DFT results

* rhombohedral Mn₂CoAgSb₂ (space group R3m, #160): MACE-MPA-0 (machine-learned potential) elastic stiffness c44 28.05 GPa
* GaAl2Sb3 (space group P3m1): PET-MAD-S 1.6 (machine-learned potential) elastic stiffness c44 23.35 GPa, Poisson's ratio (Hill) 0.275, theoretical Vickers hardness (Hv, empirical model) 4.022 GPa, polycrystalline longitudinal elastic wave velocity vl 4.315 km s⁻¹, polycrystalline transverse sound velocity 2.402 km s⁻¹, ΘD (elastic) 258.3 K
* Ge3Si7 (space group R3m): PET-OMAD-S (machine-learned potential) elastic stiffness c44 41.80 GPa
* C40 NbSi2 (space group P6222): MACE-MPA-0 (machine-learned potential) elastic stiffness c44 128.8 GPa, Poisson's ratio (Hill) 0.253, polycrystalline longitudinal elastic wave velocity vl 8.525 km s⁻¹, polycrystalline transverse sound velocity 4.900 km s⁻¹, ΘD (elastic) 661.7 K; vs observed: C44 145.3 GPa (single crystal, resonant ultrasound spectroscopy), Poisson's ratio 0.18 (single crystal, isotropic average of resonant ultrasound elastic constants), Debye temperature 579 K (calorimetric, low-temperature specific heat)